Calculations on Cd7S5Se2 (R3m) (+1% uniaxial strain along [1-100]) with DFT (PBEsol) yield a calculated band gap of 0.52 eV.
With DFT (PBE), we obtain for orthorhombic Sn4S2SeTe (Pmmm, No. 47) a calculated band gap of 0.00 eV.
Calculations on monoclinic SnSi5 (C2/m, No. 12) ((100) in-plane biaxial strain of +3%) with DFT-LDA (remark: doubtful: the gap is so narrow that the bands may be crossed or inverted) yield a calculated band gap of 0.14 eV.
With HSE06@PBE, we obtain for trigonal WMoS2Se2 (P3m1, No. 156) a calculated band gap of 1.13 eV. Experiment gives WMoS2Se2 (alloy, P63/mmc) an optical gap of 1.74 eV (nanostructure, UV-Vis absorbance).